MnFe3 (Pm-3m) / OFR2 / net magnetic moment: 2.8 μB/atom
Mn2CoGa (F-43m, no. 216) / r²SCAN (remark: doubtful: the run may have ended in a false, metastable or unconverged electronic or spin state) / net magnetic moment: 2.0 μB/atom; vs experiment: saturation moment per atom 0.5125 μB (polycrystal, 5 K, SQUID VSM magnetisation)
Ti2Te (P63/mmc), on the lattice of Pt2Te / r²SCAN / net magnetic moment: 0.7 μB/atom
MgTaCo2 (P4/mmm, no. 123), -0.8% biaxial strain in the (001) plane / HISS / net magnetic moment: 0.6 μB/atom
Fe3Co4Ge (P4/mmm, no. 123), at 2 GPa / rev-vdW-DF2 / net magnetic moment: 1.8 μB/atom
BaCo2Sb2 (I4/mmm, no. 139) / PBEsol+SOC / net magnetic moment: 0.3 μB/atom
Ba2IrNiO6 (Fm-3m, no. 225) / vdW-DF-C09 / net magnetic moment: 0.5 μB/atom
EuMn2Sb2 (P-3m1, no. 164) / vdW-DF-cx+U (remark: not the ground state) / net magnetic moment: 2.6 μB/atom
D019 WCo3 / WC / net magnetic moment: 0.2 μB/atom
FeTaTe3 (P21/m, no. 11) / HSE12 / net magnetic moment: 0.6 μB/atom
rock-salt chromium monocarbide / WC / net magnetic moment: 0.6 μB/atom
SrReF6 (R-3, no. 148) / LDA+SOC / net magnetic moment: 0.4 μB/atom
Au2CrO2 (P-3m1, no. 164), +0.5% biaxial strain in the (0001) plane / r²SCAN (remark: doubtful: the k-mesh, or the interpolation on it, may be too coarse) / net magnetic moment: 0.5 μB/atom
MgFe2O3 (C2/m), at 4.5 GPa / PBEsol (remark: not the ground state) / net magnetic moment: 0.0 μB/atom
FeB2 (P6/mmm), on the lattice of MoB2 / HSE06 / net magnetic moment: 1.2 μB/atom
Ba2Mn3As2O2 (I-4m2, no. 119) / r²SCAN / net magnetic moment: 0.5 μB/atom
Pt2CoIn (P4/mmm, no. 123), on the lattice of Pt2AuIn / PBEsol / net magnetic moment: 0.5 μB/atom
Fe2Ni3Au (P4/mmm, no. 123), on the lattice of Fe2Ni3Cu / HSE06 / net magnetic moment: 1.5 μB/atom
Hg4MnSe2Te3 (Imm2, no. 44) / LDA (remark: not the ground state) / net magnetic moment: 0.5 μB/atom
B2 FeV / PBEsol / net magnetic moment: 0.4 μB/atom; vs experiment: saturation moment per atom 0.49 μB (CuZn type, 0 K, ordered state)
Sr2Mn2OSe2F2 (I4/mmm, no. 139) / r2SCAN+rVV10 / net magnetic moment: 0.0 μB/atom
CrW2CN2 (C2, no. 5), at 5 GPa / LDA / net magnetic moment: 0.0 μB/atom
IrWO4 (I41md, no. 109) / SOGGA / net magnetic moment: 0.0 μB/atom
Ti3Mn2Fe (P4/mmm, no. 123), +3% biaxial strain in the (001) plane, other dimensions held / r²SCAN (remark: doubtful) / net magnetic moment: 0.5 μB/atom